Calculated properties

Task: estimate the rev-vdW-DF2 result for r-BN (R3m).
Answer: lattice constant a 2.512 Å, lattice constant c 9.771 Å, density 2.315 g/cm³, mean distance to the nearest neighbour 1.450 Å and mean spacing of the layers 3.257 Å
Measurements on BN (R3m) find a = 2.504, c = 10.01 Å (rhombohedral, hexagonal axes) and a density of 2.25 g/cm³ (rhombohedral).

Task: estimate the DFT-PBEsol result for a Cd-for-Al substitution (Cd_Al) in monoclinic Ga2AlPAs2 (Cm, no. 8) (ε_biaxial = -1%, strain plane (001) in the ordered-cell basis, Cd doping level 16.7%).
Answer: lattice constant a 12.98 Å, lattice constant b 3.916 Å, lattice constant c 5.682 Å, mean distance from the doped site to its 4 nearest neighbours 2.543 Å and change in volume per atom 0.867 %

Task: estimate the DFT-PBE result for a (100)-oriented slab of Al3N2As (ca. 10 Å thick, in the ordered crystal's own setting).
Answer: lattice constant a 4.823 Å, lattice constant b 10.35 Å, mean distance to the nearest neighbour 1.971 Å and height between the outermost atoms 9.834 Å

Task: estimate the rVV10 result for SnWS2Se2 (P-6m2).
Answer: lattice constant a 3.241 Å, lattice constant c 14.65 Å, density 6.536 g/cm³, mean distance to the nearest neighbour 2.783 Å, mean distance from W to its 6 nearest neighbours 2.446 Å and mean distance from Sn to its 6 nearest neighbours 3.119 Å

Task: estimate the DFT-PBE result for a Bi-for-Mg substitution (Bi_Mg) in wurtzite magnesium telluride (1 out of 18).
Answer: lattice constant a 4.637 Å, lattice constant c 7.553 Å, mean distance from the doped site to its 4 nearest neighbours 3.162 Å and change in volume per atom 1.990 %

Task: estimate the DFT-PBE result for rhombohedral Ti3Cr2N5 (R-3m, no. 166) (remark: not the ground state).
Answer: lattice constant a 2.997 Å and lattice constant c 35.88 Å

Q: What does DFT (r2SCAN) give for a Cd-for-Al substitution (Cd_Al) (next to 9 Al and 2 Ru) in orthorhombic RuCuAl12 (Amm2, no. 38) (1 out of 48) (remark: doubtful: the k-mesh, or the interpolation on it, may be too coarse)?
A: The lattice constant a is 8.731 Å, the lattice constant b is 7.502 Å and the lattice constant c is 6.687 Å.

Q: What does rev-vdW-DF2 give for rhombohedral GeBiSbTe4 (R3m, no. 160)?
A: The lattice constant a is 4.325 Å, the lattice constant c is 41.18 Å, the density is 6.823 g/cm³, the mean distance to the nearest neighbour is 3.030 Å and the mean spacing of the layers is 13.73 Å.

Q: What does DFT-PBEsol give for a S-for-C substitution (S_C) in cubic MgCNi3 (Pm-3m, no. 221) (1 out of 8)?
A: The lattice constant a is 3.810 Å, the mean distance from the doped site to its 6 nearest neighbours is 2.095 Å and the change in volume per atom is 2.877 %.

Q: What does DFT (r2SCAN) give for orthorhombic Zr3HfO8 (Pmm2, no. 25)?
A: The lattice constant a is 3.593 Å, the lattice constant b is 7.184 Å and the lattice constant c is 5.212 Å.

Q: What does DFT-PBEsol give for tetragonal Na3Hg (I4/mmm, no. 139)?
A: The lattice constant a is 5.386 Å and the lattice constant c is 7.573 Å.

Q: What does DFT-PBEsol give for cubic YAl2 (yttrium dialuminide) (Fd-3m, no. 227)?
A: The lattice constant a is 7.808 Å.
When YAl2 (Fd-3m) is measured, a = 7.863 Å (powder XRD).

Task: estimate the DFT-PBEsol result for Na substituting for Ba (site 1 of 3) in Ba5SrO6 (C2/m) (1 in 10).
Answer: lattice constant a 19.97 Å, lattice constant b 3.831 Å, lattice constant c 6.660 Å, mean distance from the doped site to its 6 nearest neighbours 2.785 Å and change in volume per atom -2.329 %

Task: estimate the DFT-PBE result for orthorhombic GaAl5As6 (Pmm2, no. 25).
Answer: lattice constant a 4.057 Å, lattice constant b 12.18 Å and lattice constant c 5.728 Å

Task: estimate the DFT-PBEsol result for monoclinic In3GaPAs3 (Pm, no. 6).
Answer: lattice constant a 5.934 Å, lattice constant b 4.190 Å, lattice constant c 16.78 Å, density 5.334 g/cm³, mean distance to the nearest neighbour 2.516 Å and β of the conventional cell 90.06 °

Task: estimate the DFT (r2SCAN) result for an As-for-Sn substitution (As_Sn) in tetragonal Si2GeSn (P-4m2, no. 115) (1 out of 8).
Answer: lattice constant a 4.065 Å, lattice constant c 5.776 Å, mean distance from the doped site to its 4 nearest neighbours 2.455 Å and change in volume per atom -1.251 %